LAK predicts that V4O7 (P-1) has a lattice constant a of 5.586 Å, a lattice constant b of 6.895 Å, a lattice constant c of 7.005 Å, a cell angle α of 63.37 degrees, a cell angle β of 71.63 degrees and a cell angle γ of 76.51 degrees. Experimentally, it has a = 5.504 Å (four-circle X-ray diffraction, on the paper's own axes).